DFT (PBEsol) gives the (10-10) surface of Ca2NH (space group P-3m1) (9.0 Å film) an electron affinity χ of 1.22 eV.
HSE06@PBE predicts that InGaAlN3(100) surface (space group P21) (film thickness 4.9 Å) has an electron affinity χ of 4.00 eV.
DFT (PBE) gives the (010) surface of M'-LuTaO4 (space group P2/c) (5.4 Å film) an electron affinity χ of 3.09 eV.
DFT-LDA gives ordered Al0.5Ga0.5As(010) surface (space group Cm) (film thickness 9.9 Å) an electron affinity χ of 4.15 eV.
HSE06@PBE gives rock-salt magnesium oxide(110) surface (film thickness 8.9 Å) an electron affinity χ of 2.33 eV. In experiments on MgO (rocksalt, Fm-3m), the electron affinity is 0.85 eV (300 K).
DFT (PBE) gives HfSnO4(010) surface (space group Cmmm) (film thickness 13.8 Å) an electron affinity χ of 5.57 eV.
HSE06@PBE predicts that an atomically thin sheet of monoclinic indium monoselenide (space group C2/m) (4-layer) has an electron affinity χ of 3.95 eV. Experimentally, InSe (layered, R3m) has an electron affinity of 4.45 eV (few layers).
DFT (PBE) predicts that Sr2TiSnO6(100) surface (space group I4/m) (film thickness 5.6 Å) has an electron affinity χ of 2.31 eV.